## Pb2TiRuO6 in P4/mmm, No. 123
PBE results
D_calc: 8.773 g/cm3
average nearest-neighbour interatomic distance: 2.135 Å
a-axis length: 3.950 Å
unit-cell parameter c: 8.001 Å
average Ru-site bond length (6 nearest neighbors): 1.992 Å

## TiWRh4 in F-43m
PBE results
D_calc: 11.67 g/cm3
average nearest-neighbour interatomic distance: 2.675 Å
a-axis length: 7.155 Å
average Rh-site bond length (6 nearest neighbors): 2.530 Å

## HfTi2W3N6 in P3m1, No. 156
r2SCAN results
D_calc: 12.31 g/cm3
average nearest-neighbour interatomic distance: 2.174 Å
a-axis length: 2.890 Å
unit-cell parameter c: 16.96 Å
average W-site bond length (6 nearest neighbors): 2.200 Å

## SrSnHf2O6 in P4/mmm
PBE results
D_calc: 7.724 g/cm3
average nearest-neighbour interatomic distance: 2.238 Å
a-axis length: 4.138 Å
unit-cell parameter c: 8.280 Å
average Hf-site bond length (6 nearest neighbors): 2.069 Å

## pyrochlore ytterbium titanate
PBEsol results
D_calc: 7.481 g/cm3
average nearest-neighbour interatomic distance: 2.002 Å
experiment: density = 7310 kg/m³

## Mn6CuAl in P4/mmm, No. 123
PBEsol results
remark: doubtful
D_calc: 7.666 g/cm3
average nearest-neighbour interatomic distance: 2.500 Å
a-axis length: 3.595 Å
unit-cell parameter c: 7.042 Å
average Mn-site bond length (12 nearest neighbors): 2.525 Å

## Ta3WO8 in P2/m, No. 10
PBEsol results
D_calc: 10.26 g/cm3
average nearest-neighbour interatomic distance: 1.999 Å
a-axis length: 4.954 Å
unit cell dimension b: 2.811 Å
unit-cell parameter c: 9.932 Å
conventional unit cell angle β: 90.20 degrees

## wurtzite GaN in P63mc
PBE results
D_calc: 5.917 g/cm3
average nearest-neighbour interatomic distance: 1.967 Å
a-axis length: 3.218 Å
unit-cell parameter c: 5.242 Å
average Ga-site bond length (4 nearest neighbors): 1.969 Å
experiment: density = 6.1 g/cm³ (hexagonal, 293 K), a = 3.188, c = 5.183 Å (wurtzite)

## Hg2TeS in P4/mmm, No. 123
PBEsol results
D_calc: 9.690 g/cm3
average nearest-neighbour interatomic distance: 2.873 Å
a-axis length: 4.090 Å
unit-cell parameter c: 5.745 Å
average Hg-site bond length (6 nearest neighbors): 2.886 Å

## Y3AlN4 in R-3m
PBE results
D_calc: 5.498 g/cm3
average nearest-neighbour interatomic distance: 2.344 Å
a-axis length: 3.359 Å
unit-cell parameter c: 32.44 Å
average Al-site bond length (6 nearest neighbors): 2.237 Å

## Li6CSe in P-6m2
PBEsol results
D_calc: 2.119 g/cm3
shortest Li nearest-neighbour distance: 2.063 Å

## HfRu3 in Pm-3m
r2SCAN results
remark: doubtful
D_calc: 13.26 g/cm3

## Pb2Cd2Se2TeS in P4/mmm
PBEsol results
D_calc: 7.657 g/cm3
average nearest-neighbour interatomic distance: 2.867 Å
a-axis length: 4.205 Å
unit-cell parameter c: 11.74 Å
average Cd-site bond length (6 nearest neighbors): 2.963 Å

## Pb3Ge8C in Pm, No. 6
LDA results
D_calc: 7.095 g/cm3
average nearest-neighbour interatomic distance: 2.369 Å
a-axis length: 7.362 Å
unit cell dimension b: 3.993 Å
unit-cell parameter c: 9.755 Å
conventional unit cell angle β: 97.63 degrees

## wurtzite cadmium selenide
PBEsol results
D_calc: 5.624 g/cm3
average nearest-neighbour interatomic distance: 2.636 Å
a-axis length: 4.309 Å
unit-cell parameter c: 7.030 Å
shortest interatomic distance involving Cd: 2.636 Å
experiment: density = 5.6738 g/cm³ (cadmoselite, X-ray density), a = 4.3, c = 7.02 Å (hexagonal, single crystal)

## Ti2TaMoCo8 in P3m1, No. 156
PBE results
D_calc: 9.444 g/cm3
average nearest-neighbour interatomic distance: 2.463 Å
a-axis length: 4.732 Å
unit-cell parameter c: 7.654 Å
average Mo-site bond length (16 nearest neighbors): 2.787 Å